Computed values

| Crystal | Symmetry | measured | Functional | Volume [Å³ per atom] |
|---|---|---|---|---|
| BGdO3 | P-1 | BGdO3 (P63/mmc): volume = 12.60 Å³/atom (diffraction) | r2SCAN meta-GGA | 12.2 |
| Ta3Fe2Si3C | P63/mcm | - | DFT (PBE) | 13.0 |